{"compound": "tetragonal NpOs2Si2", "space_group": "I4/mmm, no. 139", "method": "r²SCAN", "density of states within about 0.2 eV of the Fermi level [states/eV per atom]": 0.540, "spin polarisation near the Fermi level [%]": 13.80, "largest spin moment on one atom [μB]": 3.574}
{"compound": "Ta5W4Mo", "space_group": "P4/mmm", "system": "+1.5% uniaxial strain along [110]", "method": "TASK", "density of states within about 0.2 eV of the Fermi level [states/eV per atom]": 0.659}
{"compound": "cubic CdPtSn", "space_group": "F-43m, no. 216", "method": "SCAN+rVV10", "density of states within about 0.2 eV of the Fermi level [states/eV per atom]": 0.376, "mean Fermi velocity [10⁵ m/s]": 11.11}
{"compound": "cubic BaSrAgP", "space_group": "F-43m, no. 216", "method": "r²SCAN", "volume [Å³/atom]": 29.1}
{"compound": "hexagonal hafnium nitride (HfN)", "space_group": "P-62m, no. 189", "system": "+3% biaxial strain in (0001), no Poisson relaxation", "method": "r²SCAN", "mean distance to the nearest neighbour [Å]": 2.234, "shortest distance from Hf to its first shell of neighbours [Å]": 2.216, "longest distance from Hf to its first shell of neighbours [Å]": 2.270}
{"compound": "rhombohedral Ge3Bi2Te6", "space_group": "R3m, no. 160", "system": "-0.75% [11-20] uniaxial strain", "method": "rVV10", "density of states within about 0.4 eV of the Fermi level [states/eV per atom]": 0.245, "energy relative to the unstrained cell [meV/atom]": 0.224, "uniaxial stress, positive in tension [GPa]": -0.296}
{"compound": "Pb3SnSe3Te", "space_group": "Amm2", "system": "-3% biaxial strain in the (001) plane, other dimensions held", "method": "CAM-B3LYP", "remark": "doubtful: the run may have ended in a false, metastable or unconverged electronic or spin state", "theoretical band gap [eV]": 0.97}
{"compound": "antiperovskite Ca3SnO", "method": "HSE06", "volume [Å³/atom]": 22.6, "observed": "volume 22.59 Å³/atom (diffraction)"}